RbCrTiV2O8 [Cm, monoclinic] by r²SCAN+U => average volume per atom 13.8 Å^3/atom
Al4SiO8 [F-43m] by r²SCAN => average volume per atom 9.2 Å^3/atom
Ga2O [P-3m1] by r²SCAN => average volume per atom 15.8 Å^3/atom
CaLaTi2O5N [Pc, monoclinic] by r²SCAN => average volume per atom 11.8 Å^3/atom
ScNbSe2 [P-6m2, hexagonal] by r²SCAN => average volume per atom 18.8 Å^3/atom
In5SnTe6 [P-3m1] by vdW-DF-cx => average volume per atom 29.9 Å^3/atom
Li7V2O6F3 [C2/m, monoclinic] by r²SCAN+U => average volume per atom 8.4 Å^3/atom
Pt4TeSe3 [Cm] by vdW-DF3-opt2 => average volume per atom 20.5 Å^3/atom
Ge5Se6 [C2/m, monoclinic] by r²SCAN => average volume per atom 22.8 Å^3/atom
Ir4Ga8Si [Cmce] by r²SCAN => average volume per atom 15.6 Å^3/atom
Si7P8 [C2/m] by HSE06 => average volume per atom 22.9 Å^3/atom
SiS2 [P42/nmc] by HSE06 => average volume per atom 31.4 Å^3/atom [measured: SiS2 (I-42d): volume 21.34 Å³/atom (diffraction)]
LiNbO2F2 [P2_1, monoclinic] by r²SCANh => average volume per atom 11.3 Å^3/atom
Y4Te2Se3 [P-3m1] by vdW-DF3-opt2 => average volume per atom 27.4 Å^3/atom
AuS [P2_1/c, monoclinic] by r²SCAN+rVV10 => average volume per atom 21.0 Å^3/atom
AlSi2C4P [I-42m, tetragonal] by r²SCAN => average volume per atom 10.4 Å^3/atom
Ni3CdZn2Al12 [P4/mmm, tetragonal] by PBEsol => average volume per atom 16.5 Å^3/atom
RbBa2Zr2N4F [I4/mmm, tetragonal] by r²SCAN => average volume per atom 19.6 Å^3/atom
BaSbSe2F [Pmn2_1, orthorhombic] by r²SCAN+rVV10 => average volume per atom 26.9 Å^3/atom [measured: BaSbSe2F (P-1): volume 26.88 Å³/atom (293 K, diffraction)]
Ti3CN2 [P-3m1, trigonal] by r²SCAN => average volume per atom 9.7 Å^3/atom
Na2LiCa3Mg3Sb2AsTe3 [P31m, trigonal] by r²SCAN => average volume per atom 28.1 Å^3/atom
LiIr2Ga2Sn [P6_3/mmc, hexagonal] by r²SCAN => average volume per atom 15.7 Å^3/atom
Sm7Ir3O18 [P-1, triclinic] by r²SCAN => average volume per atom 13.9 Å^3/atom
Tl2HfSi3O9 [P6_3/m, hexagonal] by r²SCAN => average volume per atom 14.5 Å^3/atom